First-principles data

According to rVV10, Nb3VSe8 in Imm2 has a V/N of 22.7 Å³/atom. At the MACE-MPA-0 (machine-learned potential) level, Fe₃Co₂Pt₄Ni in #25 shows a V/N of 13.4 Å³/atom. At the r2SCAN level, IrBiSb in #14 shows a V/N of 23.7 Å³/atom. According to r2SCAN, MgSn₂ in #12 has a V/N of 25.2 Å³/atom. According to PBEsol, CaCo₂Sn₂ in #139 has a V/N of 19.3 Å³/atom. According to PET-OMat-S (machine-learned potential), HfTi3C4 in Cmce has a V/N of 11.4 Å³/atom. At the PBEsol level, AuAl in #62 shows a V/N of 16.9 Å³/atom. According to MACE-MPA-0 (machine-learned potential), Ga2Al8P4SbAs5 in C2 has a V/N of 22.8 Å³/atom. Measurements on LiH2N (I-4) find a volume of 8.13 Å³/atom (diffraction). At the r²SCAN+D3(BJ) level, LiH₂N in #15 shows a V/N of 7.9 Å³/atom. According to PBEsol, Sb₂Te₂SeS in #2 has a V/N of 28.6 Å³/atom. At the N12 level, Fe₃Co₃Ni₂ in #69 shows a V/N of 10.7 Å³/atom. According to HSE06+D3, MgBi2Te4 in R-3m has a V/N of 32.1 Å³/atom.